DFT results

| crystal | symmetry | expt. | functional | V/N [Å³/atom] |
|---|---|---|---|---|
| SnTi3H | Pm-3m, cubic | - | r2SCAN | 14.5 |
| FeYBN | P4/nmm, tetragonal | - | r2SCAN | 11.6 |
| C6H6BrNO2 | P21/c, monoclinic | volume 11.33 Å³/atom (293 K, diffraction) | r2SCAN+rVV10 | 10.6 |
| Ba2HfTaO6 | Fm-3m | - | r2SCAN | 14.1 |
| Bi3Pd12Y | P4/mmm, tetragonal | - | r2SCAN | 17.2 |
| RbLiSnTe2 | C2/m | - | r2SCAN+rVV10 | 34.1 |
| Cu2K2Br5 | Ima2, orthorhombic | - | r2SCAN+rVV10 | 28.7 |
| AlAu2La | R-3m, rhombohedral | - | r2SCAN | 22.7 |
| Y4Se3S | Cmmm | - | r2SCAN | 23.3 |
| BaSrAl2Si2 | P-3m1 | - | r2SCAN | 26.4 |
| WTb3B7 | Cmcm, orthorhombic | - | r2SCAN | 12.1 |
| Zn2Ca4Ba | Cmmm, orthorhombic | - | r2SCAN | 35.8 |
| UCuLiTe3 | P21/m, monoclinic | - | r2SCAN+rVV10 | 26.1 |
| Ta2CrHg2S6 | C2/m, monoclinic | - | r2SCAN+rVV10 | 22.9 |
| CuFeMnGe2 | Pmma, orthorhombic | - | r2SCAN | 13.9 |
| Ni2IrSn | P4/mmm | - | r2SCAN | 13.7 |